crystal, space group, system, method, volume [Å³ per atom], experimental value
InGaSeTe, R3m, -, r2SCAN+D3(BJ), 30.0, -
BaCaTi2O6, Amm2, -3% biaxial strain in the (010) plane, r²SCAN, 11.7, -
NiPO4, I41md, -, r²SCAN, 8.5, -
Ca2AsI, "P3m1, no. 156", -, LDA, 31.6, Ca2AsI (R-3m): volume 31.10 Å³/atom (diffraction)